Lattice constant c: calculated and measured

### Yb2O2S (P-3m1)
| source | value | notes |
|---|---|---|
| expt. | 6.5 Å | powder XRD |
| expt. | 6.503 Å | La2O3 type |
| HSE06 hybrid DFT | 6.462 Å | calculated |
| r2SCAN meta-GGA | 6.538 Å | calculated |

### LiCaAlF6 (P-31c)
| source | value | notes |
|---|---|---|
| expt. | 9.643 Å | - |
| expt. | 9.65 Å | single crystal |
| expt. | 9.67 Å | colquiriite |
| DFT-LDA | 9.482 Å | calculated |
| GGA-PBEsol | 9.634 Å | calculated |
| PBE0 | 9.687 Å | calculated |

### Pd2In3 (P-3m1)
| source | value | notes |
|---|---|---|
| expt. | 5.508 Å | - |
| r2SCAN meta-GGA | 5.572 Å | calculated |
| DFT-LDA | 5.448 Å | calculated |
| GGA-PBEsol | 5.527 Å | calculated |

### UAuSb2 (P4/nmm)
| source | value | notes |
|---|---|---|
| expt. | 9.831 Å | - |
| GGA-PBEsol | 9.644 Å | calculated |